Crystal & Space group & Theory & Unit-cell parameter a [angstrom] & Lattice constant b [angstrom] & c [angstrom] & experimental value \\
\hline
VAu2 & Cmcm & DFT-LDA & 8.300 & 4.784 & 4.589 & a = 8.482, b = 4.81, c = 4.684 Å (diffraction, on the paper's own axes) \\